Calculated properties

When In6PSb5 in P-4m2, No. 115 is calculated with PET-OMat-S (machine-learned potential), the bulk modulus B is 41 GPa. We ran DFT-LDA on AgCuSe in Cmcm, No. 63 and found that its volume is 18 A^3/atom. Measurements on AgCuSe (Pmmn) find a volume of 17.57 Å³/atom (diffraction). We ran GGA-PBEsol on Mg6ZnS7 in R-3m, No. 166 (remark: doubtful) and found that its hole effective mass (harmonic mean over directions) is 0.893 m_e. When LuScTa2O8 in Cm, No. 8 (-1% uniaxial strain along [100]) is calculated with r²SCAN, the a is 13.01 Å, the b-axis lattice constant is 3.944 Å, the c is 6.960 Å, the D_calc is 6.891 g cm⁻³, the mean nearest-neighbour (NN) spacing is 1.951 Å and the shortest Lu–X distance (X in the first shell) is 2.096 Å. When pyrite-type ZnSe2 is calculated with DFT-LDA, the bulk modulus B is 75 GPa. When Li4NCl in R-3m, No. 166 (-3% biaxial strain in the (0001) plane, other dimensions held) is calculated with GGA-PBEsol, the lowest ω_opt(Γ) (< 0 if imaginary) is 149.3 cm^-1 and the direction-averaged optical dielectric constant is 4.161. We ran GGA-PBEsol on TaNb3As2P2 in Cm, No. 8 (-1% biaxial strain in the (001) plane) and found that its a is 11.81 Å, its b-axis lattice constant is 3.331 Å, its c is 6.837 Å, its D_calc is 8.635 g cm⁻³, its mean nearest-neighbour (NN) spacing is 2.527 Å and its shortest P–X distance (X in the first shell) is 2.498 Å. When Zn4SSe2Te in P3m1, No. 156 (+0.8% biaxial strain in the (0001) plane) is calculated with revPBE, the effective mass of electrons is 0.12 m_e. When a 2D sheet of Bi2InSbSe6 is calculated with GGA-PBE, the hole effective mass (harmonic mean over directions) is 0.734 m_e. When Si6C5Ge in P3m1, No. 156 is calculated with r²SCAN (remark: doubtful: it includes the strain energy of another functional's geometry), the heat of formation is -0.1 eV/atom. We ran GGA-PBEsol on rhombohedral perovskite KNbO3 (at 4 GPa) and found that its theoretical E_g is 2.0 eV. We ran PET-MAD-S 1.6 (machine-learned potential) on Hf2Sn2S7Se in Cm, No. 8 and found that its volume is 24 A^3/atom. When a 2D sheet of BiSbSe3 is calculated with HSE, the theoretical E_g is 1.2 eV. We ran GGA-PBEsol on SrCaMn2Bi4 in P4mm, No. 99 (+2.4% uniaxial strain along [100], other dimensions held) (remark: not the ground state; doubtful) and found that its near-Fermi-level density of states (DOS, window half-width ≈ 0.2 eV) is 0.663 states/eV per atom. We ran GGA-PBEsol on Mg3Hf2O7 in Cmc21, No. 36 and found that its volume is 11 A^3/atom. We ran MACE-MPA-0+D3(BJ) (machine-learned potential) on Bi2S2ICl in Pmn21, No. 31 and found that its heat of formation is -0.7 eV/atom. When YInAlN3 in P3m1, No. 156 is calculated with GGA-PBE, the D_calc is 6.231 g cm⁻³, the mean nearest-neighbour (NN) spacing is 2.257 Å, the a is 3.265 Å, the c is 7.873 Å and the average of the 6 shortest interatomic distances from the In site is 2.352 Å. We ran r²SCAN on Ga5AlN6 in P3m1, No. 156 (-3.6% biaxial strain in the (10-10) plane) and found that its static k value is 9. We ran LDA (VWN) on WSnSe4 in P-6m2, No. 187 and found that its theoretical E_g is 0.0 eV. We ran WC on cubic SrZrO3 in Pm-3m, No. 221 (+3% biaxial strain in the (111) plane) and found that its hole effective mass (harmonic mean over directions) is 1.299 m_e, its energy relative to the unstrained structure is 22.00 meV/atom and its average in-plane stress (tensile positive) is 8.088 GPa. When CsPbBr3 in I4/mcm, No. 140 is calculated with SCAN (remark: doubtful: it includes the strain energy of another functional's geometry), the heat of formation is -1.6 eV/atom. We ran PET-OMat-S (machine-learned potential) on GeSi2O6 in C222, No. 21 (-2% biaxial strain in the (100) plane) and found that its energy relative to the unstrained structure is 6.023 meV/atom and its average in-plane stress (tensile positive) is -3.247 GPa. We ran PET-MAD-S 1.6 (machine-learned potential) on Al4PAs3 in Pmm2 (remark: without LO-TO splitting) and found that its highest-frequency Γ mode without LO–TO splitting is 412 cm^-1. When Ni3Ag3Sn2 in Pm is calculated with r²SCAN, the volume is 16 A^3/atom. We ran MACE-MPA-0 (machine-learned potential) on InAlSb2 in Cm, No. 8 (-1% uniaxial strain along [001]) and found that its volume is 33 A^3/atom. We ran DFT-LDA on ThIrCd in P-62m, No. 189 (remark: doubtful: it includes the strain energy of another functional's geometry) and found that its heat of formation is -0.6 eV/atom. When MgGeO3 in Cm, No. 8 is calculated with rigid-ion Morse (force field), the bulk modulus B is 138 GPa. When MgGeO3 (R-3) is measured, the bulk modulus is 180 GPa (single crystal, high-pressure single-crystal X-ray diffraction). When 4H-SiC (started as P63mc) is calculated with r²SCAN, the relative energy E_rel (reference: P3m1 structure) is -0.59 meV/atom. When GaAl4P5 in Imm2, No. 44 (+1% uniaxial strain along [010]) is calculated with DFT-LDA, the hole effective mass (harmonic mean over directions) is 0.306 m_e. We ran r²SCAN on ZrWHfC3 in P3m1, No. 156 (on the lattice of ZrWTaC3) and found that its near-Fermi-level density of states (DOS, window half-width ≈ 0.2 eV) is 0.224 states/eV per atom. We ran r²SCAN on CoAl in R-3m (spins ferromagnetic) and found that its near-Fermi-level density of states (DOS, window half-width ≈ 0.4 eV) is 0.582 states/eV per atom, its spin polarization near the Fermi level is -44.17 % and its highest spin moment of any atom is 1.410 μB. When orthorhombic tridymite (SiO2) in C2221, No. 20 (+1.5% uniaxial strain along [100]) is calculated with GGA-PBE, the energy relative to the unstrained structure is 0.449 meV/atom and the stress along the uniaxial loading direction (positive for tension) is 0.900 GPa.